{"compound": "CuInSe₂ (copper indium diselenide)", "space_group": "Pmm2", "measured": "CuInSe2 (I-42d): volume 24.24 Å³/atom (diffraction)", "method": "MACE-MPA-0 (machine-learned potential)", "V/N [Å^3/atom]": 25.4}
{"compound": "ordered In₀.₅Ga₀.₅As", "space_group": "Cm", "system": "under uniaxial strain of +2.4% in the [100] direction, other dimensions fixed", "measured": "In0.5Ga0.5As (alloy): band gap 0.8 eV (polycrystal, 100 K, direct, n = 5e16 to 2.5e18 cm-3, photoconductivity)", "method": "DFT (PBE)", "calculated energy band gap [eV]": 0.00}
{"compound": "NiAs-type NbS", "space_group": "P63/mmc", "system": "+3% biaxial strain in the (0001) plane", "method": "r2SCAN meta-GGA", "perpendicular strain ε⊥ along the (0001) normal [%]": -2.196}
{"compound": "ordered Mg₀.₅Zn₀.₅O", "space_group": "C2/m", "method": "SevenNet-l3i5 (machine-learned potential)", "V/N [Å^3/atom]": 9.9}